Simulation summary

| Crystal | Symmetry | System | Theory | Remark | Result | expt. |
|---|---|---|---|---|---|---|
| BiSbTe3 | - | neutral Bi-on-Sb antisite in a sheet, 20-atom cell | HSE06@PBE | - | calculated largest energy gap near the Fermi level 1.240 eV; calculated occupied-unoccupied gap 1.240 eV | - |
| InAlGa2O6 | P1 | - | DFT-PBEsol | doubtful: it relaxed to a cell whose proportions differ from the given one's by over 8% | calculated largest energy gap near the Fermi level 2.057 eV; calculated occupied-unoccupied gap 2.057 eV | - |
| LiBiHf2O6 | R3 | Cd substituting for Li, 1 in 4 | BLYP | - | calculated largest energy gap near the Fermi level 2.661 eV; calculated occupied-unoccupied gap 0.000 eV | - |
| corundum (aluminum oxide) | - | neutral missing Al atom, 40-atom cell | DFT-r2SCAN | - | calculated largest energy gap near the Fermi level 6.201 eV; calculated occupied-unoccupied gap 0.159 eV | undoped Al2O3 (R-3c): band gap = 8.8 eV |
| tetragonal MoWO₆ | P4mm | neutral missing O atom (next to 1 W), 32-atom cell | DFT-PBEsol | - | calculated largest energy gap near the Fermi level 0.356 eV; calculated occupied-unoccupied gap 0.000 eV | - |
| triclinic Al₂GaInY₂N₆ | P1 | - | HSE03 | - | calculated largest energy gap near the Fermi level 3.234 eV; calculated occupied-unoccupied gap 3.234 eV | - |
| W4S7Te | P3m1 | - | optB88-vdW | - | calculated largest energy gap near the Fermi level 0.289 eV; calculated occupied-unoccupied gap 0.289 eV | - |
| ilmenite-type MgGeO3 | R-3 | neutral O vacancy, 40-atom cell | DFT-PBEsol | - | calculated largest energy gap near the Fermi level 2.640 eV; calculated occupied-unoccupied gap 2.640 eV | undoped MgGeO3 (Pbca): optical gap = 5.68 eV (polycrystal, 295 K, diffuse reflectance) |
| K3ZnH5 | I4/mcm | - | HSE06@PBE | - | calculated largest energy gap near the Fermi level 4.803 eV; calculated occupied-unoccupied gap 4.803 eV | - |
| MgZnGe2O6 | R3 | N substituting for O (3-fold site), 1 in 24 | r2SCAN0 | - | calculated largest energy gap near the Fermi level 4.407 eV; calculated occupied-unoccupied gap 4.407 eV; total spin magnetic moment of the cell 1 Bohr magnetons; maximum spin magnetic moment on a single atom 0.637 Bohr magnetons | - |
| monoclinic SnGe₃S₄ | Pm | neutral Sn-on-Ge antisite (site 3 of 3), 32-atom cell | GLLB-SC | - | calculated largest energy gap near the Fermi level 1.520 eV; calculated occupied-unoccupied gap 1.520 eV | Ge0.75Sn0.25S (Pnma): band gap = 1.4 eV (nanostructure, diffuse reflectance) |
| monoclinic Sb₆SSe₄Te₄ | Cm | neutral missing Se atom (3-fold site), 30-atom cell | HSE06@PBE | - | calculated largest energy gap near the Fermi level 0.822 eV; calculated occupied-unoccupied gap 0.822 eV | - |
| GaAl2N3 | Cmc21 | C substituting for N (next to 2 Al and 2 Ga), 1 in 18 | SCAN | - | calculated largest energy gap near the Fermi level 2.887 eV; calculated occupied-unoccupied gap 0.406 eV | GaAl2N3 (alloy, P63mc): band gap = 4.87 eV (film, optical transmittance and reflectance) |
| trigonal CdMgSSe | P3m1 | neutral Mg-on-Cd antisite, 36-atom cell | HSE03 | - | calculated largest energy gap near the Fermi level 2.349 eV; calculated occupied-unoccupied gap 2.349 eV | - |
| Zn6S4TeSe | R3 | Al substituting for Zn (next to 3 S and 1 Te), 1 in 12 | DFT-PBE | doubtful: the cell isn't fully relaxed | calculated largest energy gap near the Fermi level 1.148 eV; calculated occupied-unoccupied gap 0.000 eV | - |
| orthorhombic SnSi₃O₈ | Pmmm | Al dopant on a Si site (site 1 of 3), 1 in 9 | DFT (LDA) | - | calculated largest energy gap near the Fermi level 2.970 eV; calculated occupied-unoccupied gap 0.000 eV | - |
| trigonal ScInCu₂O₄ | P3̄m1 | neutral missing O atom (site 2 of 2), 32-atom cell | DFT-PBEsol | - | calculated largest energy gap near the Fermi level 1.441 eV; calculated occupied-unoccupied gap 1.441 eV | - |
| open-framework silicon (Si24) | - | neutral Li interstitial, 36-atom cell | optB86b-vdW | - | calculated largest energy gap near the Fermi level 0.473 eV; calculated occupied-unoccupied gap 0.000 eV | undoped Si (orthorhombic o-Si24 (CAS zeolite type), Cmcm): band gap = 1.3 eV (quasidirect, approximate) |
| trigonal Ga₂In₂SSe₃ | P3m1 | - | PBE+D3(BJ) | - | calculated largest energy gap near the Fermi level 0.420 eV; calculated occupied-unoccupied gap 0.420 eV | - |
| monoclinic Cu₇AgO₄ | C2/m | neutral Ag-on-Cu antisite (site 4 of 4), 36-atom cell | DFT (LDA) | - | calculated largest energy gap near the Fermi level 0.482 eV; calculated occupied-unoccupied gap 0.482 eV | - |
| trigonal AlGa₂ScN₄ | P3m1 | - | DFT-PBEsol | - | calculated largest energy gap near the Fermi level 2.309 eV; calculated occupied-unoccupied gap 2.309 eV | - |
| triclinic SbTiNbO₆ | P1̄ | N dopant on an O site (site 4 of 6), 8.33% N | HSE03 | - | calculated largest energy gap near the Fermi level 1.720 eV; calculated occupied-unoccupied gap 1.720 eV; total spin magnetic moment of the cell 1 Bohr magnetons; maximum spin magnetic moment on a single atom 0.574 Bohr magnetons | - |
| rhombohedral GeSi₄ | R3̄m | Sb dopant on a Si site (site 3 of 4), 1 in 32 | DFT-r2SCAN | - | calculated largest energy gap near the Fermi level 0.502 eV; calculated occupied-unoccupied gap 0.000 eV | Si0.8Ge0.2 (alloy, amorphous): optical gap = 1.62 eV (film, hydrogenated (a-Si1-xGex:H), glow discharge) |
| rhombohedral ScLuB₂O₆ | R3̄ | - | DFT-PBE | - | calculated largest energy gap near the Fermi level 4.380 eV; calculated occupied-unoccupied gap 4.380 eV | - |